rhombohedral Al5P2AsSb2 (R3m), -1% biaxial strain in the (0001) plane
functional: DFT (r2SCAN)
remark: without LO-TO splitting
ω_max(Γ): 450 cm^-1

trigonal HfLaSbO6 (P312)
functional: DFT (r2SCAN)
remark: without LO-TO splitting
ω_max(Γ): 660 cm^-1

B20 NiSi (P213), -1% biaxial strain in the (001) plane
functional: hybrid DFT (HSE06)
remark: without LO-TO splitting
ω_max(Γ): 387 cm^-1
measured: NiSi (Pnma): highest zone-centre phonon = 398 cm⁻¹ (film, Raman scattering at room temperature)

Zn2SnSiO6 (R3), +3.6% biaxial strain in the (11-20) plane, other dimensions held
functional: DFT (PBEsol)
remark: without LO-TO splitting
ω_max(Γ): 666 cm^-1

monoclinic RuRb4O4 (C2/m), +1.12% shear strain between [100] and [010]
functional: hybrid DFT (HSE06)
remark: without LO-TO splitting
ω_max(Γ): 717 cm^-1

tetragonal Ga2ZnSiAs4 (I-42m), +2% biaxial strain in the (100) plane, other dimensions held
functional: HISS
remark: without LO-TO splitting
ω_max(Γ): 391 cm^-1

hexagonal RuVNbC (P-6m2)
functional: PET-OMAD-S (machine-learned potential)
remark: without LO-TO splitting
ω_max(Γ): 672 cm^-1

rhombohedral ordered CdS0.25Te0.75 (R3m)
functional: DFT (r2SCAN)
remark: without LO-TO splitting
ω_max(Γ): 265 cm^-1

Sn9Si (R3m), +3% biaxial strain in the (0001) plane
functional: DFT (PBEsol)
remark: without LO-TO splitting
ω_max(Γ): 286 cm^-1

rhombohedral GeBi2S2Te2 (R3m)
functional: r²SCAN+rVV10
remark: without LO-TO splitting
ω_max(Γ): 243 cm^-1

orthorhombic Ni5V (Cmmm)
functional: hybrid DFT (HSE06)
remark: without LO-TO splitting
ω_max(Γ): 293 cm^-1

Ta4W (R-3m)
functional: DFT (r2SCAN)
remark: without LO-TO splitting
ω_max(Γ): 175 cm^-1

CuAgZnSiSTe3 (P1), -1.6% biaxial strain in the (001) plane
functional: DFT (r2SCAN)
remark: without LO-TO splitting
ω_max(Γ): 432 cm^-1

trigonal TiTa5CN5 (P3m1)
functional: DFT (PBEsol)
remark: without LO-TO splitting
ω_max(Γ): 695 cm^-1

tetragonal Ir2CaGe2 (I4/mmm)
functional: hybrid DFT (HSE06)
remark: without LO-TO splitting
ω_max(Γ): 284 cm^-1

trigonal CrAu2O2 (P-3m1)
functional: DFT (r2SCAN)
remark: without LO-TO splitting
ω_max(Γ): 576 cm^-1

orthorhombic Al2Ga2N3P (Cmm2), +1% biaxial strain in the (001) plane
functional: PET-MAD-S 1.6 (machine-learned potential)
remark: without LO-TO splitting
ω_max(Γ): 623 cm^-1

Ga2AlN3 (C2221)
functional: DFT (PBEsol)
remark: without LO-TO splitting
ω_max(Γ): 735 cm^-1

H2GaCl5 (P1)
functional: DFT-LDA
remark: without LO-TO splitting
ω_max(Γ): 2302 cm^-1

monoclinic TiHf2Se4S2 (C2/m)
functional: rVV10
remark: doubtful: differences from other cells or methods may come from unequal k-meshes, smearings or other settings; without LO-TO splitting
ω_max(Γ): 302 cm^-1

tetragonal Al2GaP2Sb (I-4m2)
functional: DFT (r2SCAN)
remark: without LO-TO splitting
ω_max(Γ): 422 cm^-1

hexagonal Co3Si (P6_3/mmc), -2.4% uniaxial strain along [0001]
functional: DFT (r2SCAN)
remark: without LO-TO splitting
ω_max(Γ): 408 cm^-1

tetragonal Zn3Rh2Ni (P4/mmm)
functional: SevenNet-0 (machine-learned potential)
remark: without LO-TO splitting
ω_max(Γ): 220 cm^-1

tetragonal BiLa2O2 (I4/mmm), +3.38% shear strain between [001] and [100]
functional: hybrid DFT (HSE06)
remark: without LO-TO splitting
ω_max(Γ): 440 cm^-1

tetragonal Zn2IrMg (I-4m2)
functional: DFT (PBEsol)
remark: without LO-TO splitting
ω_max(Γ): 320 cm^-1

cubic Zn2Pd (Fm-3m), on the lattice of PdAl2
functional: hybrid DFT (HSE06)
remark: without LO-TO splitting
ω_max(Γ): 183 cm^-1

tetragonal AuAg2 (I4/mmm), +3% biaxial strain in the (001) plane, other dimensions held
functional: DFT (r2SCAN)
remark: without LO-TO splitting
ω_max(Γ): 128 cm^-1

SrHfCoAs2 (I-4m2)
functional: hybrid DFT (HSE06)
remark: without LO-TO splitting
ω_max(Γ): 234 cm^-1

rhombohedral NiSrF6 (R-3), on the lattice of CaNiF6
functional: PBEsol+U
remark: without LO-TO splitting
ω_max(Γ): 644 cm^-1

rhombohedral ordered Sn0.6Ge0.2Si0.2 (R3m), +5.4% shear strain between [1-100] and [0001]
functional: MACE-MPA-0 (machine-learned potential)
remark: without LO-TO splitting
ω_max(Γ): 300 cm^-1

Heusler Co2MnGe, at 7.5 GPa
functional: HISS
remark: doubtful: the run may have ended in a false, metastable or unconverged electronic or spin state; without LO-TO splitting
ω_max(Γ): 310 cm^-1

monoclinic AlNaSe2 (C2/c)
functional: DFT (r2SCAN)
remark: without LO-TO splitting
ω_max(Γ): 424 cm^-1